Simulation summary

[RPBE] FeNi2Pt [#10] (remark: doubtful: it includes the strain energy of another functional's geometry): formation energy = -0.12 eV per atom
[HSE] A-type scandium(III) oxide: calculated E_g = 5.22 eV [observed: Sc2O3 (Ia-3): band gap 6.3 eV]
[LDA] fcc Ir [Fm-3m]: mean atomic volume = 13.9 Å^3/atom [observed: volume 14.15 Å³/atom (diffraction)]
[GGA-PBEsol] cubic HfO2 [Fm-3m]: ρ = 10.88 g/cm^3, average nearest-neighbor distance ⟨d_NN⟩ = 2.185 Å, lattice parameter along the a axis = 5.047 Å, mean bond length at the Hf site for 8-fold coordination = 2.185 Å [observed: density 10.43 g/cm³ (cubic), a = 5.11 Å (cubic)]
[r²SCAN] TiTaWVC2 [Pm], 1 + 1 superlattice: formation energy = -0.58 eV per atom
[r²SCAN] AlCu2InNi2 [#156], superlattice period 1 + 1: calculated E_g = 0.00 eV
[HSE] platinum diselenide (PtSe2), atomically thin sheet, parallel bilayer, Se-on-Se stacking: EA = 4.41 eV
[HSE] Sn2S2TeSe [P3m1], 1 + 1 superlattice: calculated E_g = 0.00 eV